Calculated properties

Ta3Cu (space group Pm-3n) / r2SCAN meta-GGA / maximum on-site magnetic moment: 0.09 μ_B / magnetization: 0.10 T / abs(P(EF)): 15 %
MoPt2-type CrNi2 (space group Immm) / r2SCAN meta-GGA / maximum on-site magnetic moment: 2.39 μ_B / magnetization: 0.00 T / abs(P(EF)): 0.00 % / energy by which FM order is favored over the best competing order: -291 meV per magnetic atom
SrCaMn2Bi2H2 (space group P4mm) / HSE06 hybrid DFT / maximum on-site magnetic moment: 4.44 μ_B / magnetization: 0.00 T
CuNbO3F (space group P-1) / r²SCAN+U / maximum on-site magnetic moment: 0.73 μ_B / magnetization: 0.00 T / energy by which FM order is favored over the best competing order: -2 meV per magnetic atom
SrNi9 (space group P-1) / r2SCAN meta-GGA (remark: the magnetic order is undecided) / maximum on-site magnetic moment: 0.80 μ_B / magnetization: 0.48 T / abs(P(EF)): 66 % / energy by which FM order is favored over the best competing order: 0.0 meV per magnetic atom
SrCaCo2N2 (space group P-4m2) / r2SCAN meta-GGA / maximum on-site magnetic moment: 1.42 μ_B / magnetization: 0.00 T / energy by which FM order is favored over the best competing order: -278 meV per magnetic atom
Ta5Se8 (space group P-3m1) / optB86b-vdW / maximum on-site magnetic moment: 0.48 μ_B / magnetization: 0.06 T / abs(P(EF)): 39 % / energy by which FM order is favored over the best competing order: 14 meV per magnetic atom
trirutile NiSb2O6 / r²SCAN+U / maximum on-site magnetic moment: 1.71 μ_B / magnetization: 0.00 T / energy by which FM order is favored over the best competing order: -6 meV per magnetic atom [experiment: ordered moment 1.6 μB (for Ni, 1.5 K, neutron powder diffraction)]
SrFe4O7 (space group P312) / r2SCAN meta-GGA / maximum on-site magnetic moment: 3.86 μ_B / magnetization: 0.00 T / energy by which FM order is favored over the best competing order: -415 meV per magnetic atom
MnFeO3 (space group P-1) / r²SCAN+U / maximum on-site magnetic moment: 3.88 μ_B / magnetization: 0.23 T / energy by which FM order is favored over the best competing order: -147 meV per magnetic atom
La2IrO6 (space group P21/c) / r2SCAN meta-GGA / maximum on-site magnetic moment: 1.11 μ_B / magnetization: 0.00 T / energy by which FM order is favored over the best competing order: -21 meV per magnetic atom
Mn7CoBi4Sb4 (space group P-1) / r2SCAN meta-GGA / maximum on-site magnetic moment: 4.03 μ_B / magnetization: 0.91 T / abs(P(EF)): 27 % / energy by which FM order is favored over the best competing order: 62.5 meV per magnetic atom
YMnAsO6 (space group P312) / r2SCAN meta-GGA / maximum on-site magnetic moment: 2.47 μ_B / magnetization: 0.00 T / energy by which FM order is favored over the best competing order: -4.2 meV per magnetic atom
MnNiAs (space group Pnma) / r2SCAN meta-GGA / maximum on-site magnetic moment: 3.92 μ_B / magnetization: 1.12 T / abs(P(EF)): 78 % / energy by which FM order is favored over the best competing order: 18 meV per magnetic atom
CsYMnSe3 (space group Cmcm) / r²SCAN+rVV10 / maximum on-site magnetic moment: 4.14 μ_B / magnetization: 0.00 T / energy by which FM order is favored over the best competing order: -67 meV per magnetic atom
CdMnIn4O8 (space group F-43m) / r²SCAN+U / maximum on-site magnetic moment: 4.18 μ_B / magnetization: 0.00 T / energy by which FM order is favored over the best competing order: -1 meV per magnetic atom